Calculated properties

| Compound | Symmetry | System | experiment | Method | Calculated VBM–CBM gap [eV] |
|---|---|---|---|---|---|
| Bi2GaO5 | C2/c, no. 15 | - | - | r2SCAN+rVV10 | 0.0 |
| iodine trichloride | P2_12_12_1, no. 19 | - | - | HSE06+D3 | 3.2 |
| Si3F10 | Pm | - | - | HSE | 3.1 |
| KN3H | P1, no. 1 | - | - | HSE | 4.4 |
| SrCrRhO4 | Pnma, no. 62 | - | - | r²SCAN | 1.7 |
| AuTa3O8 | Ibam | - | - | r²SCAN | 1.9 |
| LiTe2 | Pa-3 | no spin | - | r2SCAN+rVV10 | 0.0 |
| Ga2SnTe4 | I422, no. 97 | - | - | r2SCAN+rVV10 | 0.9 |
| LiNi4O5 | C2/m, no. 12 | - | - | r2SCAN+U | 0.0 |
| NaSr3Si4 | Pmm2 | - | - | r²SCAN | 0.0 |
| GaS | Pnnm | - | GaS (β): band gap 2.5 eV (indirect) | HSE | 2.7 |
| Mg2GaAsN4 | I-4, no. 82 | - | - | HSE | 4.0 |
| niobium tetrafluoride | I4/mmm, no. 139 | - | - | HSE | 2.5 |
| InAlF4 | Imma, no. 74 | - | - | HSE | 1.8 |
| Zr2NbCdB4 | P-6m2 | - | - | r²SCAN | 0.0 |
| BaSr2HgHf2Zr2O12 | C2, no. 5 | - | - | r²SCAN | 2.7 |
| ScGaO3 | I-4m2, no. 119 | - | - | DD-RSH-CAM with spin-orbit coupling | 5.4 |
| B3ON2F | P2_1, no. 4 | - | - | HSE | 6.2 |
| Mg8TiSn7N16 | P1, no. 1 | - | - | HSE | 2.7 |
| Rb2Zn5Sb4 | Cmcm | - | - | HSE | 0.1 |
| TlCdAsSe3 | Pmn2_1, no. 31 | - | - | HSE | 2.0 |
| Na12Si3N8 | C2, no. 5 | - | - | HSE | 1.5 |
| MgSb2Se2S2 | P6_3mc, no. 186 | - | - | HSE | 0.9 |
| Fe4CoNi5 | P4/m, no. 83 | - | - | r²SCAN | 0.0 |
| BeAlAsTe | P6_3mc, no. 186 | - | - | r²SCAN | 2.2 |
| tungsten disulfide | Pnnm, no. 58 | - | WS2 (2H, P63/mmc): band gap 1.4 eV (bulk, indirect) | HSE | 0.0 |
| KInTe | Pnma, no. 62 | - | - | r²SCAN | 1.2 |
| Sc5MgRe4 | P4/mmm | - | - | GGA-PBEsol | 0.0 |
| Ga2TeSe | P63mc | - | GaTe0.5Se0.5 (alloy, monoclinic, C2/m): band gap 1.8 eV (nanostructure, photoluminescence) | r2SCAN+D4 | 0.9 |
| TlBa2Hg2V3O12 | I41/acd | - | - | HSE | 3.2 |
| Bi3ScS6 | R-3, no. 148 | - | - | HSE | 2.4 |
| Pd3As2Se8 | P-3m1 | - | - | HSE | 1.0 |